Simulation summary

Within QSGW with the vertex, MgZn2BeTe4 [Pc] is found to have a vertex-corrected QSGW band gap of 3.29 eV and a vertex-corrected QSGW direct band gap of 3.29 eV.
In the lab, MgGeO3 (Pbca) shows an optical gap of 5.68 eV (polycrystal, 295 K, diffuse reflectance). Within QSGW with the vertex, ilmenite-type MgGeO<sub>3</sub> [R-3] is found to have a vertex-corrected QSGW band gap of 7.86 eV and a vertex-corrected QSGW direct band gap of 7.99 eV.
Cd<sub>4</sub>Te<sub>2</sub>SeS [I-4] was studied in QSGW with the vertex, where its vertex-corrected QSGW band gap equals 2.00 eV and its vertex-corrected QSGW direct band gap equals 2.00 eV.
Ag<sub>2</sub>Te<sub>3</sub>O<sub>8</sub> [P-1] was studied in QSGW with the vertex, where its vertex-corrected QSGW band gap equals 3.58 eV and its vertex-corrected QSGW direct band gap equals 3.58 eV.
Experiment gives Li2BaGeS4 (I-42m) a band gap of 3.66 eV (powder) and a band gap of 3.66 eV (tetragonal). Li<sub>2</sub>BaGeS<sub>4</sub> [I-42m] was studied in QSGW with the vertex, where its vertex-corrected QSGW band gap equals 4.26 eV and its vertex-corrected QSGW direct band gap equals 4.26 eV.
IrSbP [P2<sub>1</sub>/c] was studied in QSGW with the vertex, where its vertex-corrected QSGW band gap equals 1.28 eV and its vertex-corrected QSGW direct band gap equals 1.28 eV.
Experimentally, HfS2 (P-3m1) has a band gap of 2.06 eV (20 K, transmittance and thermoreflectance). Within QSGW with the vertex, 1T-HfS<sub>2</sub> is found to have a vertex-corrected QSGW band gap of 2.25 eV and a vertex-corrected QSGW direct band gap of 3.12 eV.
Within QSGW with the vertex, Sr<sub>4</sub>Bi<sub>2</sub>Te [I-42d] is found to have a vertex-corrected QSGW band gap of 1.91 eV and a vertex-corrected QSGW direct band gap of 1.91 eV.
Experimentally, MgO (Fm-3m) has a band gap of 7.8 eV (direct) and a band gap of 7.8 eV. Within QSGW with the vertex, B1 MgO is found to have a vertex-corrected QSGW band gap of 8.73 eV and a vertex-corrected QSGW direct band gap of 8.73 eV.
Measurements on Li2SrGeS4 (I-42m) find a band gap of 3.75 eV (tetragonal) and a band gap of 3.75 eV (powder, optical absorption edge). Within QSGW with the vertex, Li<sub>2</sub>SrGeS<sub>4</sub> [I-42m] is found to have a vertex-corrected QSGW band gap of 4.27 eV and a vertex-corrected QSGW direct band gap of 4.27 eV.
Within QSGW with the vertex, Sc2GaAlO6 [R3m] is found to have a vertex-corrected QSGW band gap of 6.94 eV and a vertex-corrected QSGW direct band gap of 6.94 eV.
ZnBeO<sub>2</sub> [I-42d] was studied in QSGW with the vertex, where its vertex-corrected QSGW band gap equals 6.20 eV and its vertex-corrected QSGW direct band gap equals 6.20 eV.
Cu2BeTiTe4 [P-42m] was studied in QSGW with the vertex, where its vertex-corrected QSGW band gap equals 1.65 eV and its vertex-corrected QSGW direct band gap equals 1.79 eV.
LiMgInTe<sub>3</sub> [Cc] was studied in QSGW with the vertex, where its vertex-corrected QSGW band gap equals 3.12 eV and its vertex-corrected QSGW direct band gap equals 3.12 eV.
Within QSGW with the vertex, GaAsO4 [Cmcm] is found to have a vertex-corrected QSGW band gap of 5.79 eV and a vertex-corrected QSGW direct band gap of 5.91 eV.